formula & space group & system & measured & method & remark & result \\
\hline
MgCd3Zn4O8 & Cm & neutral cadmium self-interstitial (Cd_i), 32-atom supercell, referenced to the pure elements & - & PBEsol & - & ΔEf 3.15 eV \\
rock-salt TiN & Fm-3m & zirconium at the titanium position (ZrTi), with 25% zirconium & - & PBE & - & DOS near EF (about ±0.4 eV) 0.420 states/eV per atom \\
TiMoSi4(110) surface & F222 & 8.2 Å thick film & - & rVV10 & - & workfunction 4.43 eV \\
Pb2STe & R-3m & neutral Te vacancy, 28-atom cell & - & r2SCAN & - & mean radial shift ⟨Δr⟩ of the defect's first neighbours (negative if inward) -0.111 Å; maximum atomic displacement in the host lattice 0.148 Å \\
Cr & - & (111) film, about 7 Å thick, with Mo for the outermost Cr & - & HSE06 & - & calculated bandgap 0.00 eV \\
TaW2 & P-3m1 & - & - & PET-MAD-S 1.6 (machine-learned potential) & - & volume 16.5 Å^3/atom \\
β-NaFeO2-type ZnGeN2(100) surface & - & 13.8 Å thick film & - & PBE & - & γ_surf 1.53 J m-2 \\
Hf5C2N3 & C2/m & phosphorus at the nitrogen position (PN) (site 2 of 2), site fraction 1/9 & - & r2SCAN & - & energy of substitution 2.89 eV \\
face-centered cubic Cu(110) surface & - & 19.3 Å thick film & bulk Cu (Fm-3m): band gap 0 eV (a metal, no gap) & PBE+D3 & - & calculated bandgap 0.00 eV \\
In2O3 & - & (0001)-cut slab, ~10 Å thick, outermost In replaced by Y & - & revTPSS & - & electron affinity 1.73 eV \\
PbSbO2Cl & Cmcm & - & - & HSE06 & - & calculated bandgap 2.86 eV \\
hexagonal close-packed Ti(0001) surface & - & 18.6 Å thick film & Ti (P63/mmc): mean surface energy 1.7 J/m² & SCAN & doubtful: it includes the strain energy of another functional's geometry & γ_surf 2.20 J m-2 \\
Ni2InSb(100) surface & Pmn21 & 7.7 Å thick film & - & r2SCAN & doubtful: it includes the strain energy of another functional's geometry & γ_surf 1.12 J m-2 \\
BaCu2PAs(100) surface & I4mm & 8.2 Å thick film & - & PBEsol & - & mean NN distance 2.507 Å; film thickness (nucleus to nucleus) 6.546 Å; minimum interatomic distance 2.239 Å \\
TaWSe4 & Cm & - & - & PBE+D3(BJ) & - & volume 20.4 Å^3/atom \\
NiIn2(101) surface & I4/mcm & 8.4 Å thick film & - & PBE & - & workfunction 4.21 eV \\
LiGaSe2(110) surface & I-42d & 6.2 Å thick film & - & vdW-DF2 & - & electron affinity 3.64 eV \\
HfTa3C4 & Pm-3m & neutral hafnium-on-tantalum antisite (HfTa), 32-atom supercell, referenced to the pure elements & - & PBEsol & doubtful: it includes the strain energy of another functional's geometry & ΔEf -0.91 eV \\
Pb2HfTiO6 & I4mm & antimony at the lead position (SbPb), site fraction 1/8 & - & r2SCAN & doubtful: the moment doesn't fit the electron count, so bands are partly filled on this k-mesh & total spin magnetic moment of the cell 0.778 Bohr magnetons; highest spin magnetic moment among all atomic sites 0.401 Bohr magnetons \\
CdHgCl4 & C2/m & - & - & PET-OMat-S+D3(BJ) (machine-learned potential) & - & compression modulus 21 GPa \\
NbWSSe3 & P3m1 & neutral tungsten-on-selenium antisite (WSe) (site 2 of 3), simulation box of 24 atoms & - & rev-vdW-DF2 & - & mean radial shift ⟨Δr⟩ of the defect's first neighbours (negative if inward) -0.307 Å; maximum atomic displacement in the host lattice 0.349 Å \\
MoS3 & Imma & - & - & GFN1-xTB (tight binding) & - & DOS near EF (about ±0.4 eV) 0.554 states/eV per atom \\
Cu6Te2SSe3 & P3m1 & - & - & PBE+D3(BJ) & doubtful: it includes the strain energy of another functional's geometry & formation energy referenced to the P3m1 phases of Cu2SSe and Cu2TeSe 9.286 meV per atom \\
HfZr2TiN4 & Pmm2 & - & - & SCAN & - & DOS near EF (about ±0.4 eV) 0.345 states/eV per atom \\